Calculated properties

According to vdW-DF2, Pd₅Pt₂Fe₂Mn (space group #99) has a magnetic moment of 1.17 μ_B/atom.

According to rVV10, C₆H₆Cl₆FeO₉Ru₂ (space group #2) (at 1 GPa) has a magnetic moment of 0.13 μ_B/atom.

According to rev-vdW-DF2, V3ZrS8 (space group R-3m) (on the lattice of Hf3ZrS8) has a magnetic moment of 0.25 μ_B/atom.

At the PBEsol level, MnNi₂Sb (space group #131) shows a magnetic moment of 1.08 μ_B/atom. As measured, MnNi2Sb (Fm-3m) has a saturation moment per atom of 0.8175 μB (low-temperature magnetization).

According to LDA, PtNO₂F₆ (space group #65) (at 8 GPa) has a magnetic moment of 0.00 μ_B/atom.

According to r²SCANh, AlRuCrHf (space group #216) (+2.4% biaxial strain in the (111) plane) has a magnetic moment of 0.75 μ_B/atom.

According to WC, ZnNi₂Co (space group #123) has a magnetic moment of 0.61 μ_B/atom.

At the PBEsol level, GdZn₂ (space group #227) shows a magnetic moment of 0.00 μ_B/atom.

At the r2SCAN level, RuCo4NiIn2 (space group R-3m) shows a magnetic moment of 1.01 μ_B/atom.

At the LDA level, FeW₂B₂ (space group #127) (+1.5% uniaxial strain along [001]) shows a magnetic moment of 0.28 μ_B/atom.

According to LDA, Cr₃NbC₄ (space group #221) has a magnetic moment of 0.11 μ_B/atom.

At the EV93 level, Mn₃BaO₄ (space group #65) (on the lattice of BaCu3O4) (remark: doubtful) shows a magnetic moment of 1.31 μ_B/atom.